{"compound": "Ga2AlP2As", "space_group": "P-3m1", "system": "at 4.5 GPa", "method": "DFT (PBEsol)", "lowest zone-center optical phonon frequency (negative if imaginary) [cm^-1]": 87.14}
{"compound": "Sb2S2Se", "space_group": "R-3m", "system": "under an applied pressure of 1 GPa", "method": "rev-vdW-DF2", "remark": "without LO-TO splitting", "top zone-centre optical mode [cm^-1]": 274}
{"compound": "Ti3Rh", "space_group": "Fm-3m", "method": "r2SCAN meta-GGA", "remark": "not the ground state", "near-E_F spin polarization [%]": -55.94}
{"compound": "YTi2InC", "space_group": "P4/mmm", "method": "PET-OMat-S (machine-learned potential)", "enthalpy of formation [eV atom⁻¹]": -0.47}
{"compound": "rhombohedral WS2", "system": "+2.25% [11-20]/[0001] shear strain", "method": "DD-RSH-CAM", "calculated minimum direct band gap [eV]": 2.500, "experiment": "unstrained WS2 (3R, R3m): smallest direct gap = 2.06 eV (77 K, A exciton transition energy, exciton binding not added)"}
{"compound": "NbTaW", "space_group": "Imma", "method": "r2SCAN+rVV10", "cell volume per atom [Å³ per atom]": 18.0}
{"compound": "NbNiSi2", "space_group": "P4/nmm", "method": "PET-OMat-S (machine-learned potential)", "c44 [GPa]": 119.1, "ν_VRH": 0.265, "longitudinal acoustic velocity (polycrystalline average) [km/s]": 6.886, "transverse wave speed c_T in a polycrystalline solid [km/s]": 3.893, "elastic Debye temperature θ_D [K]": 535.5}
{"compound": "BaWS4", "space_group": "I41/a", "method": "rMS-RPBEl", "calculated minimum direct band gap [eV]": 1.903}
{"compound": "VGaF6", "space_group": "R-3", "system": "ε_biax = +2.25% in the (0001) plane, all other strains zero", "method": "r2SCAN meta-GGA", "total magnetic moment per atom [μB per atom]": 0.25}
{"compound": "Mg4SiGeO8", "space_group": "F-43m", "method": "rigid-ion Morse (force field)", "cell volume per atom [Å³ per atom]": 10.0}
{"compound": "HfNb2Al", "space_group": "P4/mmm", "method": "r2SCAN meta-GGA", "enthalpy of formation [eV atom⁻¹]": -0.13}
{"compound": "baddeleyite-type TiO2", "method": "B3PW91", "calculated minimum direct band gap [eV]": 4.132, "experiment": "TiO2 (anatase, I41/amd): smallest direct gap = 3.98 eV (experiment quoted from earlier work)"}